We ran r2SCAN+SOC on monoclinic Li2CuVS3Se (Cm, monoclinic) and found that its conduction-band effective mass is 2.10 m0.
When 1T-TaSe2 (P-3m1) is calculated with HSE06+D3(BJ), the mean atomic volume is 20 Å^3/atom. As measured, TaSe2 (P63/mmc) has a volume of 21.58 Å³/atom (diffraction).
We ran PBEsol on trigonal ordered Ge0.5Sn0.5VC (P3m1, trigonal) (remark: doubtful: the cells may be in different spin or electronic states, so their differences needn't come from the stated change) and found that its electronic density of states near the Fermi level (within about 0.2 eV) is 0.790 states/eV per atom, its spin polarization near EF is -8.32 % and its largest single-site spin moment (m_max) is 0.987 μ_B.
When tetragonal BaCu2S2 (I4_1/amd, tetragonal) is calculated with HSE06, the mean atomic volume is 25 Å^3/atom. In the lab, BaCu2S2 (Pnma) shows a volume of 19.51 Å³/atom (diffraction).
When GaAl6BN8 (P-4m2) (+2% biaxial strain in the (001) plane, other dimensions held) is calculated with PBEsol, the calculated energy gap is 3.0 eV.
We ran HSE06 on cubic MgTiF6 (Fm-3m, cubic) and found that its density is 2.714 g/cc, its average nearest-neighbor distance is 1.880 angstrom, its a-axis length is 7.695 angstrom and its mean bond length between the Ti site and its 6 nearest neighbours is 1.865 angstrom.
When orthorhombic CsRbAuAs (Ama2, orthorhombic) is calculated with PBEsol, the formation energy is -0.5 eV/atom.
When rhombohedral ordered Ba0.5Ca0.5S (R-3m, rhombohedral) (biaxial ε∥ = +1.6%, (0001) plane) is calculated with PET-MAD-S 1.6 (machine-learned potential), the strain energy is 4.110 meV per atom and the average in-plane normal stress (+ tensile, − compressive) is 1.439 GPa.